Calculated properties

cuprite (Cu2O), uniaxial strain ∥ [111]: +3%, transverse dimensions constant
functional: GW (G₀W₀@PBE)
remark: doubtful: the result may have an error that comes from the set-up or the analysis
calculated band gap: 1.21 eV
experimental value: unstrained Cu2O (cuprite, Pn-3m): band gap 2.0 eV

Cu2InScO4 (P-3m1), +1.5% equibiaxial strain in (11-20)
functional: PET-OMat-S (machine-learned potential)
energy relative to the unstrained cell: 5.179 meV/atom
mean in-plane stress, positive in tension: 4.012 GPa

cubic HfO2 (Fm-3m)
functional: PBE
remark: without LO-TO splitting
highest zone-center phonon: 573 cm-1
experimental value: HfO2 (P21/c): highest zone-centre phonon 773 cm⁻¹ (Raman scattering)

4H-SiC (P63mc)
functional: GW (G₀W₀@PBE)
calculated band gap: 3.07 eV
experimental value: band gap 3.26 eV (4H polytype)